How well do first-principles methods describe Ni3ZnN (Pm-3m)?

Lattice constant a
- calculated, DFT-PBEsol: 3.71 Å
- calculated, DFT-r2SCAN: 3.73 Å
- calculated, DFT-PBE: 3.768 Å
- measured: 3.756 Å (powder)
- measured: 3.765 Å (298 K, powder X-ray diffraction)

Band gap
- calculated, SCAN: 0.00 eV
- calculated, DFT (LDA): 0.00 eV
- calculated, DFT-PBEsol: 0.00 eV
- calculated, BLYP: 0.00 eV
- calculated, DFT-r2SCAN: 0.00 eV
- calculated, PBE+rVV10L: 0.00 eV
- calculated, rSCAN: 0.00 eV
- calculated, WC: 0.00 eV
- calculated, DFT-PBE: 0.00 eV
- calculated, revPBE: 0.00 eV
- measured: 0 eV (perovskite, a metal, no gap)

Debye temperature
- calculated, DFT-r2SCAN: 467 K
- measured: 336 K (calorimetric, specific heat)